Computed values

GeSiO₄ (No. 4) by MACE-MPA-0 (machine-learned potential) => V/N 15.9 Å³/atom
Si₄C₃Sn (No. 156) by r2SCAN => V/N 13.4 Å³/atom
AlGa3N4 (P-43m) by PBE => V/N 11.5 Å³/atom
Co₃NiGeSi₃ (No. 6) by LDA => V/N 11.5 Å³/atom
SnGe₂Se₃ (No. 8) by LDA => V/N 23.0 Å³/atom
LiCuCl₂ (lithium copper chloride) (No. 156) by PET-OMAD-S (machine-learned potential) => V/N 19.2 Å³/atom
Li₁₈SbAs₅ (No. 189) by MACE-MPA-0 (machine-learned potential) => V/N 16.9 Å³/atom
Co4Cu5Si3 (P-43m) by MACE-MPA-0 (machine-learned potential) => V/N 13.4 Å³/atom
CsAlSO (No. 74) by PBE => V/N 24.6 Å³/atom
BaLa2Cl8 (C2/m) by PBEsol => V/N 26.1 Å³/atom
ZnSiO3 (R32) by PBE => V/N 9.2 Å³/atom; vs measured: ZnSiO3 (C2/c): volume 11.05 Å³/atom (diffraction)
BiAlO₃ (bismuth aluminum oxide) (No. 160) by PBE => V/N 11.5 Å³/atom
MgCd₄ZnO₆ (magnesium cadmium zinc oxide) (No. 8) by MACE-MPA-0 (machine-learned potential) => V/N 12.4 Å³/atom
alpha-cristobalite SiO2 (P41212) by non-SCC DFTB (tight binding) => V/N 13.5 Å³/atom; vs measured: volume 14.27 Å³/atom (296 K, diffraction)
In2GaAlSb3As (Pmm2) by LDA => V/N 29.4 Å³/atom
Bi₂S₃ (bismuth sulfide) (No. 12) by r²SCAN+D4 => V/N 26.4 Å³/atom; vs measured: Bi2S3 (Pnma): volume 24.91 Å³/atom (diffraction)